When hexagonal MoP (uniaxially strained by +1.6% along [0001]) is calculated with PBEsol, the density of states N(E) averaged over approximately EF ± 0.2 eV is 0.374 states/eV per atom, the mean Fermi speed is 6.422 10⁵ m/s, the Drude ħω_p (rms average over x, y and z) is 5.583 eV, the Drude ħω_p (ab-plane component) is 5.240 eV, the Drude ħω_p (c-axis component) is 6.212 eV and the direction-averaged ρλ is 11.07 10⁻¹⁶ Ω m².
When orthorhombic TiB (Pnma, no. 62) is calculated with PBEsol, the density of states N(E) averaged over approximately EF ± 0.2 eV is 0.500 states/eV per atom, the polycrystalline shear modulus in the Voigt-Reuss-Hill approximation is 199.8 GPa, the E_Hill is 459.3 GPa, the ν (Hill average) is 0.149, the longitudinal acoustic velocity (polycrystalline average) is 10.17 km s⁻¹ and the shear sound speed (polycrystalline) is 6.532 km s⁻¹. In experiments on it, the Young's modulus is 371 GPa.
We ran PBEsol on rock-salt LaTe (Fm-3m) (at 4.5 GPa) and found that its density of states N(E) averaged over approximately EF ± 0.2 eV is 0.629 states/eV per atom, its mean Fermi speed is 6.962 10⁵ m/s, its Drude ħω_p (rms average over x, y and z) is 5.248 eV and its direction-averaged ρλ is 13.12 10⁻¹⁶ Ω m².
We ran PBE on HfB2 (P6/mmm) (on the lattice of TiB2) and found that its density of states N(E) averaged over approximately EF ± 0.2 eV is 0.091 states/eV per atom.
When Lu (P63/mmc) (+2% biaxial strain in the (0001) plane) is calculated with PBEsol, the density of states N(E) averaged over approximately EF ± 0.2 eV is 1.614 states/eV per atom, the mean Fermi speed is 3.147 10⁵ m/s, the Drude ħω_p (rms average over x, y and z) is 4.348 eV, the Drude ħω_p (ab-plane component) is 3.691 eV, the Drude ħω_p (c-axis component) is 5.429 eV and the direction-averaged ρλ is 9.646 10⁻¹⁶ Ω m².
We ran PBEsol+SOC on cubic Laves phase LuAl2 and found that its density of states N(E) averaged over approximately EF ± 0.2 eV is 0.590 states/eV per atom.
When shandite-type Ni3Sn2S2 (R-3m) (at 2.5 GPa) is calculated with PBEsol, the density of states N(E) averaged over approximately EF ± 0.2 eV is 0.498 states/eV per atom.
We ran LDA on trigonal Al3P2Sb (P3m1, no. 156) (with the lattice vectors of Al3P2As) and found that its density of states N(E) averaged over approximately EF ± 0.2 eV is 0.070 states/eV per atom.
When PdTe2 (P-3m1) (-2.4% biaxial strain in the (0001) plane) is calculated with PBEsol, the density of states N(E) averaged over approximately EF ± 0.2 eV is 0.487 states/eV per atom, the mean Fermi speed is 6.949 10⁵ m/s, the Drude ħω_p (rms average over x, y and z) is 5.976 eV, the Drude ħω_p (ab-plane component) is 6.081 eV, the Drude ħω_p (c-axis component) is 5.761 eV and the direction-averaged ρλ is 12.14 10⁻¹⁶ Ω m². Experiment gives PdTe2 (P-3m1) a plasma energy of 4.5 eV (roughly, in the basal plane, at a low temperature, from the optical conductivity's spectral weight, on a single crystal).
We ran revPBE on fluorite-type TiH2 and found that its density of states N(E) averaged over approximately EF ± 0.2 eV is 0.566 states/eV per atom and its mean Fermi speed is 1.932 10⁵ m/s.
We ran PBEsol on ZrSi (Pnma) (on the lattice of TiSi) and found that its density of states N(E) averaged over approximately EF ± 0.2 eV is 0.223 states/eV per atom.
When rock-salt HfC is calculated with LDA, the density of states N(E) averaged over approximately EF ± 0.2 eV is 0.147 states/eV per atom, the Drude ħω_p (rms average over x, y and z) is 3.521 eV and the direction-averaged ρλ is 27.09 10⁻¹⁶ Ω m².
When cubic LaN2 (Fm-3m, no. 225) is calculated with r2SCAN, the density of states N(E) averaged over approximately EF ± 0.2 eV is 1.395 states/eV per atom, the mean Fermi speed is 3.100 10⁵ m/s, the Drude ħω_p (rms average over x, y and z) is 5.333 eV and the direction-averaged ρλ is 6.622 10⁻¹⁶ Ω m².
When cubic InTe (Fm-3m, no. 225) (at 1.5 GPa) is calculated with r2SCAN, the density of states N(E) averaged over approximately EF ± 0.2 eV is 0.465 states/eV per atom and the mean Fermi speed is 9.726 10⁵ m/s.
When Ti2AlC MAX phase (at 5 GPa) is calculated with PBE, the density of states N(E) averaged over approximately EF ± 0.2 eV is 0.348 states/eV per atom.
We ran PBE on trigonal TiNbC (P3m1, no. 156) and found that its density of states N(E) averaged over approximately EF ± 0.2 eV is 1.018 states/eV per atom and its mean Fermi speed is 2.508 10⁵ m/s.
We ran PBEsol on alpha-Sn (Fd-3m) and found that its density of states N(E) averaged over approximately EF ± 0.2 eV is 0.070 states/eV per atom, its polycrystalline shear modulus in the Voigt-Reuss-Hill approximation is 21.94 GPa, its E_Hill is 56.04 GPa, its second-order elastic constant C11 is 62.33 GPa, its second-order elastic constant C12 is 31.75 GPa and its second-order elastic constant C44 is 27.94 GPa. Experimentally, it has a C11 of 69 GPa (inelastic neutron scattering), a C12 of 29.3 GPa (gray tin, 300 K) and a C44 of 36.2 GPa (semiconducting form). Experimentally, Sn (I41/amd) has a Young's modulus of 44.3 GPa (tensile). Experimentally, Sn (tetragonal, I41/amd) has a shear modulus of 18 GPa (298 K).
We ran LDA on MgCNi3 (Pm-3m) (at 6 GPa) and found that its density of states N(E) averaged over approximately EF ± 0.2 eV is 0.833 states/eV per atom.
When L12 ScAl3 (at 10 GPa) is calculated with LDA, the density of states N(E) averaged over approximately EF ± 0.2 eV is 0.268 states/eV per atom and the mean Fermi speed is 8.284 10⁵ m/s.
When V2AlC MAX phase is calculated with PBE, the density of states N(E) averaged over approximately EF ± 0.2 eV is 0.572 states/eV per atom.
We ran r2SCAN on rhombohedral TiTaC2 (R-3m, no. 166) and found that its density of states N(E) averaged over approximately EF ± 0.2 eV is 0.284 states/eV per atom, its mean Fermi speed is 7.135 10⁵ m/s, its Drude ħω_p (rms average over x, y and z) is 6.329 eV, its Drude ħω_p (ab-plane component) is 6.275 eV, its Drude ħω_p (c-axis component) is 6.436 eV and its direction-averaged ρλ is 9.522 10⁻¹⁶ Ω m².
When ZrW2 (Fd-3m) is calculated with rev-vdW-DF2, the density of states N(E) averaged over approximately EF ± 0.2 eV is 0.467 states/eV per atom.
When hexagonal NbB2 (at 6 GPa) is calculated with LDA (VWN)+SOC, the density of states N(E) averaged over approximately EF ± 0.2 eV is 0.334 states/eV per atom and the mean Fermi speed is 8.370 10⁵ m/s.
We ran r2SCAN on Mo (strained +4.5% in shear between [001] and [110]) and found that its density of states N(E) averaged over approximately EF ± 0.2 eV is 0.567 states/eV per atom, its mean Fermi speed is 8.265 10⁵ m/s, its Drude ħω_p (rms average over x, y and z) is 8.664 eV, its direction-averaged ρλ is 6.223 10⁻¹⁶ Ω m² and its shear stress component is 5.006 GPa. Measurements on Mo (Im-3m) find a product of resistivity and mean free path of 6.2 10⁻¹⁶ Ω m² (film, 295 K, by Fuchs' model, Fuchs-Sondheimer fit of resistivity against thickness). Measurements on unstrained Mo (Im-3m) find a plasma energy of 5.78 eV (from infrared Drude fit, optical).
We ran r2SCAN on trigonal Pt3Ni2 (P-3m1, no. 164) and found that its density of states N(E) averaged over approximately EF ± 0.2 eV is 1.743 states/eV per atom.
We ran PBE on tetragonal YAg2 (I4/mmm, no. 139) and found that its density of states N(E) averaged over approximately EF ± 0.2 eV is 0.425 states/eV per atom and its mean Fermi speed is 5.588 10⁵ m/s.
We ran AM05 on cubic YB6 (Pm-3m, no. 221) and found that its density of states N(E) averaged over approximately EF ± 0.2 eV is 0.121 states/eV per atom.
We ran LDA (VWN) on trigonal NiCuSn2 (P-3m1, no. 164) (with the lattice vectors of AuCuSn2) and found that its density of states N(E) averaged over approximately EF ± 0.2 eV is 0.527 states/eV per atom and its mean Fermi speed is 6.993 10⁵ m/s.
We ran PBE on AlCo2Ag (P4/mmm) and found that its density of states N(E) averaged over approximately EF ± 0.2 eV is 1.166 states/eV per atom, its mean Fermi speed is 1.909 10⁵ m/s, its spin polarization near the Fermi level is -77.33 % and its maximum site-projected spin moment is 1.133 μB.
When CsCl-type MgAg is calculated with r2SCAN, the density of states N(E) averaged over approximately EF ± 0.2 eV is 0.269 states/eV per atom, the mean Fermi speed is 13.26 10⁵ m/s, the Drude ħω_p (rms average over x, y and z) is 8.615 eV and the direction-averaged ρλ is 9.295 10⁻¹⁶ Ω m².
When rhombohedral MoTaC2 (R3m, no. 160) is calculated with r2SCAN+SOC, the density of states N(E) averaged over approximately EF ± 0.2 eV is 0.603 states/eV per atom and the mean Fermi speed is 3.817 10⁵ m/s.
We ran revPBE on CsCl-type YCu and found that its density of states N(E) averaged over approximately EF ± 0.2 eV is 0.600 states/eV per atom and its mean Fermi speed is 5.721 10⁵ m/s.